First-principles data

Q: What does r2SCAN+rVV10 give for AlAsBN [P3m1, no. 156] (cell parameters taken from AlBNP) (remark: doubtful)?
A: The DOS within ~0.2 eV of EF is 0.216 states/eV per atom.

Task: estimate the PBE0@PBE result for Li2BiNbO6 [R3].
Answer: computed lowest direct bandgap 3.973 eV

Task: estimate the GW (G0W0@PBE) result for InBP2 [P-4m2] (+3% biaxial strain in the (001) plane, other dimensions held).
Answer: computed lowest direct bandgap 0.891 eV

Task: estimate the hybrid DFT (HSE06) result for Ca₂O₆TiV [P4/mmm, no. 123] (at a pressure of 3 GPa) (remark: doubtful).
Answer: total magnetic moment per atom 0.10 μB per atom

Q: What does DFT (LDA) give for CoFeLa₂Si₂ [P-4m2, no. 115] (-2.25% (001) biaxial strain, out-of-plane dimension fixed) (remark: doubtful: the average over energy may be far from the value at the Fermi level itself, and can even change the other way)?
A: The DOS within ~0.2 eV of EF is 0.450 states/eV per atom.

Task: estimate the PET-OMat-S (machine-learned potential) result for AgAuInPd [P3m1, no. 156].
Answer: formation enthalpy -0.11 eV/atom

Task: estimate the PBE+D3(BJ) result for Bi₂SSb₂Te₅ [C2/m, no. 12].
Answer: lowest zone-center optical phonon frequency (negative if imaginary) 38.20 1/cm

Measurements on unstrained CaTe (Fm-3m) find an optical gap of 4.1 eV.
Task: estimate the HSE06@PBE result for NaCl-type calcium telluride (+2% [001] uniaxial strain, lateral dimensions fixed).
Answer: computed band gap 2.38 eV

Task: estimate the DFT-PBEsol result for a 2D sheet of MoS₄W (uniaxial Δa/a0 = +0.8%, with a the shortest lattice vector).
Answer: lattice constant a 3.169 Å, cell length b 5.436 Å, mean NN distance 2.392 Å, thickness between the outermost atoms 3.117 Å, shortest bond length from Mo to its first coordination sphere 2.396 Å and distance from molybdenum to the furthest atom in its first coordination sphere 2.397 Å

Q: What does DFT (r2SCAN) give for MoS₃SeW [P3m1, no. 156] (remark: doubtful: it includes the strain energy of another functional's geometry)?
A: The formation enthalpy is -0.85 eV/atom.

Task: estimate the DFT-PBE result for Li2SnMoO6 [R-3].
Answer: computed band gap 2.44 eV

Task: estimate the PET-OMat-S (machine-learned potential) result for Al₄Co₃Rh [Im-3m, no. 229] (cell parameters taken from Ru₃RhAl₄).
Answer: polycrystalline shear modulus in the Voigt-Reuss-Hill approximation 60.94 GPa, Hill Young's modulus EH 154.8 GPa, C11 159.8 GPa, C12 88.53 GPa, C44 87.30 GPa and polycrystalline Poisson's ratio ν (Hill average) 0.270

Q: What does DFT-PBEsol give for KAsO₂ (potassium arsenite) [Pbcm, no. 57] (-1% biaxial strain parallel to (100))?
A: The E(ε) − E(0) is 1.257 meV/atom and the average in-plane stress (tensile positive) is -0.943 GPa.

Q: What does SevenNet-l3i5 (machine-learned potential) give for chalcopyrite ZnGeAs2 [I-42d] (+1.5% biaxial strain in the (001) plane)?
A: The E(ε) − E(0) is 2.388 meV/atom and the average in-plane stress (tensile positive) is 1.070 GPa.

Task: estimate the MACE-MPA-0 (machine-learned potential) result for NaLaZr2O6 [P4/mmm].
Answer: K0 166 GPa

Task: estimate the DFT (r2SCAN) result for CoNi₂PdSi₈ [Cm, no. 8].
Answer: lattice constant a 12.77 Å, cell length b 3.826 Å, lattice constant c 6.700 Å, density 5.215 g/cm3, mean NN distance 2.317 Å and interaxial angle β in the conventional cell 99.29 deg

Q: What does DFT (r2SCAN) give for CsInMo₂O₈ [P-3m1, no. 164] (remark: doubtful)?
A: The directionally averaged hole effective mass (harmonic mean) is 3.403 m0.

Task: estimate the PW91 result for Y2Ni2O3S3 [P-4m2] (remark: doubtful: it includes the strain energy of another functional's geometry).
Answer: formation enthalpy -1.49 eV/atom

In experiments on PbS (Fm-3m), the volume is 25.91 Å³/atom (150 K, diffraction).
Q: What does AM05 give for galena (lead(II) sulfide)?
A: The cell volume per atom is 26.0 Å3/atom.

Task: estimate the SevenNet-l3i5 (machine-learned potential) result for CoGe₂Ni₃Si₂ [Pm, no. 6].
Answer: cell volume per atom 12.8 Å3/atom

Experiment gives LiNbO3 (R3c) a smallest direct gap of 4.3 eV (single crystal, 298 K, direct transition).
Task: estimate the DFT-PBE result for ilmenite-type lithium niobate.
Answer: computed lowest direct bandgap 4.012 eV

Q: What does WC give for chalcopyrite cadmium silicon arsenide [I-42d, no. 122] (+3% biaxial strain parallel to (001))?
A: The E(ε) − E(0) is 10.19 meV/atom and the average in-plane stress (tensile positive) is 2.216 GPa.

When LaLuO3 (Pnma) is measured, the optical gap is 5.6 eV (at an unstated temperature, on a single crystal).
Task: estimate the HSE06@PBE result for LaLuO₃ (lanthanum lutetium oxide) [P3m1, no. 156].
Answer: computed lowest direct bandgap 6.504 eV

Q: What does DFT-PBE give for KOSY [Pmm2, no. 25]?
A: The formation enthalpy is -2.09 eV/atom.